{"compound": "MnZrO3", "space_group": "R3c, rhombohedral", "system": "biaxially strained by +0.75% in the (0001) plane", "method": "LDA", "total magnetic moment per atom [μB per atom]": 0.00}
{"compound": "V4NiGaC2", "space_group": "P-6m2", "method": "SevenNet-0 (machine-learned potential)", "remark": "without LO-TO splitting", "ω_max(Γ) [1/cm]": 526}
{"compound": "CsGa5S8", "space_group": "C2/m, monoclinic", "method": "r2SCAN", "ρ [g/cm^3]": 3.746, "nearest-neighbor distance averaged over all atoms [Å]": 2.383, "a-axis lattice constant [Å]": 18.85, "b [Å]": 3.559, "lattice parameter c [Å]": 9.755, "conventional unit-cell parameter β [deg]": 91.50}
{"compound": "La2CoIr3B4C2", "space_group": "C222, orthorhombic", "method": "r2SCAN", "formation energy from the elements [eV per atom]": -0.59}
{"compound": "TaCo", "space_group": "Pm-3m", "system": "-3% biaxial strain in the (001) plane, other dimensions held", "method": "HSE06", "remark": "not the ground state", "total magnetic moment per atom [μB per atom]": 0.95}
{"compound": "MnIr3Al2", "space_group": "P-3m1, trigonal", "system": "UUDD spin arrangement", "method": "PBEsol", "nearest-neighbor distance averaged over all atoms [Å]": 2.582}
{"compound": "TiVN2", "space_group": "R-3m, rhombohedral", "system": "biaxially strained by -2.25% in the (0001) plane", "method": "TM", "electronic DOS in a window of about ±0.2 eV centered on the Fermi energy [states/eV per atom]": 0.590}
{"compound": "MgAg2MoSe4", "space_group": "I-4, tetragonal", "method": "HSE12s", "remark": "not the ground state", "min. optical phonon freq. at Γ (imag. as negative) [1/cm]": 31.55}
{"compound": "CuPdNi2Al2", "space_group": "Amm2, orthorhombic", "method": "r2SCAN", "electronic DOS in a window of about ±0.2 eV centered on the Fermi energy [states/eV per atom]": 0.447}
{"compound": "Ni4Se", "space_group": "I-42m, tetragonal", "system": "at the lattice parameters of Pd4Se", "method": "PBEsol+DMFT", "calculated band gap E_g [eV]": 0.00}
{"compound": "pyrochlore Y2Mo2O7", "system": "at a pressure of 10 GPa", "method": "HSE06", "largest single-site spin moment (m_max) [μB]": 1.786}
{"compound": "Fr2TeCl6", "space_group": "Fm-3m, cubic", "system": "biaxially strained by +1.6% in the (110) plane", "method": "HSE06", "average volume per atom [Å³ per atom]": 36.5}
{"compound": "Na4AlGa3O8", "space_group": "P1, triclinic", "method": "MACE-MPA-0 (machine-learned potential)", "G_Hill [GPa]": 36.15, "aggregate Young's modulus Y (VRH) [GPa]": 93.38, "Voigt-Reuss-Hill Poisson ratio ν_VRH": 0.292, "polycrystalline longitudinal elastic wave velocity v_l [km s⁻¹]": 5.927, "transverse acoustic velocity v_T in polycrystalline form [km s⁻¹]": 3.215, "Debye temperature (elastic) [K]": 448.1}
{"compound": "1T-platinum disulfide", "system": "biaxially strained by +3% in the (10-10) plane", "method": "LDA", "remark": "doubtful: the gap is so narrow that the bands may be crossed or inverted", "calculated lowest direct band-gap energy E_dir [eV]": 0.470}
{"compound": "Pd2Co3In3", "space_group": "P-62m, hexagonal", "method": "vdW-DF-C09", "total magnetic moment per atom [μB per atom]": 0.51}
{"compound": "C8H2F4O4", "space_group": "C2/m, monoclinic", "system": "at a pressure of 4.5 GPa", "method": "r2SCAN+D3(BJ)", "calculated band gap E_g [eV]": 4.21}
{"compound": "LaRhP", "space_group": "I41md, tetragonal", "method": "HSE06", "average volume per atom [Å³ per atom]": 20.3}
{"compound": "Sc4AsTeSe3", "space_group": "P1, triclinic", "system": "Cm-type ordering", "method": "HISS", "electronic DOS in a window of about ±0.4 eV centered on the Fermi energy [states/eV per atom]": 0.271}
{"compound": "SbIn3O6", "space_group": "P21/m, monoclinic", "method": "r2SCAN", "formation energy from the elements [eV per atom]": -1.62}
{"compound": "rock-salt yttrium nitride", "system": "biaxially strained by -1% in the (111) plane", "method": "LDA", "strain-induced change in total energy [meV atom⁻¹]": 3.463, "average in-plane normal stress (+ tensile, − compressive) [GPa]": -4.056}
{"compound": "beta-dichromium nitride", "space_group": "P-31m, trigonal", "system": "at a pressure of 8 GPa", "method": "r2SCAN", "a-axis lattice constant [Å]": 4.724, "lattice parameter c [Å]": 4.349, "ρ [g/cm^3]": 6.993, "nearest-neighbor distance averaged over all atoms [Å]": 1.900, "shortest N nearest-neighbour distance [Å]": 1.893, "distance from N to its farthest first-shell neighbor [Å]": 1.923, "expt.": "Cr2N (hexagonal, P-31m) at ambient pressure: density 6.51 g/cm³ (theoretical); Cr2N (ε, hexagonal, P-31m) at ambient pressure: a = 4.8, c = 4.47 Å"}
{"compound": "Sr3GeO", "space_group": "Pnma, orthorhombic", "system": "biaxially strained by -0.75% in the (001) plane", "method": "r2SCAN", "a-axis lattice constant [Å]": 7.112, "b [Å]": 10.05, "lattice parameter c [Å]": 7.175, "ρ [g/cm^3]": 4.553, "nearest-neighbor distance averaged over all atoms [Å]": 2.679, "shortest O nearest-neighbour distance [Å]": 2.550, "expt.": "Sr3GeO (Pnma): a = 7.15, b = 10.1, c = 7.13 Å (X-ray diffraction, on the paper's own axes)"}
{"compound": "CGeSi3", "space_group": "Imm2, orthorhombic", "method": "PBEsol", "average volume per atom [Å³ per atom]": 15.8}
{"compound": "chalcopyrite silver aluminum selenide", "method": "HSE12", "average electron effective mass [m_e]": 0.17}
{"compound": "In6Se3S2", "space_group": "R-3m", "method": "PBEsol", "average volume per atom [Å³ per atom]": 24.5}
{"compound": "SrCa4Ag5", "space_group": "P4/mmm, tetragonal", "system": "biaxially strained by -0.5% in the (001) plane", "method": "mTASK", "electronic DOS in a window of about ±0.2 eV centered on the Fermi energy [states/eV per atom]": 0.621}
{"compound": "Li2Ba2AsBi", "space_group": "Amm2, orthorhombic", "method": "HSE06", "ρ [g/cm^3]": 5.250, "nearest-neighbor distance averaged over all atoms [Å]": 2.969, "a-axis lattice constant [Å]": 9.071, "b [Å]": 9.604, "lattice parameter c [Å]": 16.63}
{"compound": "ZnInAsSe", "space_group": "R3m", "system": "+4.5% biaxial strain in the (0001) plane", "method": "HSE06", "strain perpendicular to the (0001) plane [%]": -2.424}
{"compound": "Si4H8N2S2", "space_group": "C2/c, monoclinic", "system": "biaxially strained by -1% in the (100) plane", "method": "rVV10", "average volume per atom [Å³ per atom]": 13.6}
{"compound": "CuSiAsS", "space_group": "R3m", "method": "TASK", "absorption edge at α = 10 μm⁻¹ [eV]": 2.382, "reflectance R at λ = 589 nm [%]": 29.07, "n at 589 nm": 3.288, "k at 589 nm": 0.391, "n at 193 nm": 2.259, "k at 193 nm": 1.722}
{"compound": "Ti4IrNiAl6", "space_group": "Imm2, orthorhombic", "method": "MACE-MPA-0 (machine-learned potential)", "G_Hill [GPa]": 67.97, "aggregate Young's modulus Y (VRH) [GPa]": 175.7, "Voigt-Reuss-Hill Poisson ratio ν_VRH": 0.292, "polycrystalline longitudinal elastic wave velocity v_l [km s⁻¹]": 6.458, "transverse acoustic velocity v_T in polycrystalline form [km s⁻¹]": 3.499, "Debye temperature (elastic) [K]": 470.7}
{"compound": "Au4CuSn4", "space_group": "I-42m, tetragonal", "method": "HSE06", "calculated band gap E_g [eV]": 0.00}